Calculated properties

formula; symmetry; case; theory; remark; theoretical bandgap [eV]; expt.
ZrMoN2; P-6m2; (11-20) surface, 7.3 Å film; revPBE; -; 0.00; -
diamond cubic tin(1 1 0); -; 11.8 Å film, hydrogen-capped; DFT-PBE; doubtful: the gap is so narrow that the bands may be crossed or inverted; 0.08; bulk Sn (α (gray tin), Fd-3m): band gap 0.0 eV (zero-gap)
antimony selenide; Pnma, no. 62; sheet, 2 layers; PBEsol+D3(BJ); -; 0.69; bulk Sb2Se3 (Pnma): band gap 1.2 eV (300 K)
CdMg3O4; Amm2; -; DFT-PBE; -; 1.71; -
gallium selenide; -; sheet; DFT-HSE06; -; 3.09; -
Nb5TeSeS2; Cm, no. 8; -; DFT-PBEsol; -; 0.00; -
magnesium cadmium oxide (MgCd2O3); P3m1, no. 156; (11-20)-oriented surface, 7.0 Å film; DFT-HSE06; -; 2.31; -
Al6P3Sb2As(1 0 0); C2, no. 5; 12.3 Å film; GLLB-SC; -; 1.83; -
wurtzite gallium phosphide(10-10); P6_3mc, no. 186; 6.6 Å film; DFT-PBEsol; -; 1.41; GaP (wurtzite, P63mc): band gap 2.13 eV (nanostructure, 4 K)
silver indium chloride (AgInCl4); P-1, no. 2; -; DFT-r2SCAN; -; 2.23; -
thortveitite-type indium disilicate; -; -; DFT-PBE; -; 2.69; -
NiSi; Pmmn; (110) surface, 8.9 Å film; WC; -; 0.00; bulk NiSi (Pnma): band gap 0 eV (a metal, no gap)